CsCu2P (space group I41/amd) (at 1 GPa) was studied in PET-MAD-S 1.6 (machine-learned potential), where its volume equals 28.9 Å³ per atom.
Within LDA, θ-TaN (space group P-6m2) (-2.4% biaxial strain in the (10-10) plane) is found to have a volume of 10.1 Å³ per atom. As measured, unstrained TaN (P-6m2) has a volume of 10.78 Å³/atom (diffraction).